{"compound": "orthorhombic VIr", "method": "HSE06+D3", "a [angstrom]": 5.607, "length of lattice vector b [angstrom]": 6.618, "lattice parameter c [angstrom]": 2.787, "experimental value": "a = 5.791, b = 6.756, c = 2.796 Å (diffraction, on the paper's own axes)"}
{"compound": "GaMo4S8", "space_group": "F-43m", "method": "r2SCAN meta-GGA", "μ_spin(Mo) [μ_B]": 0.17}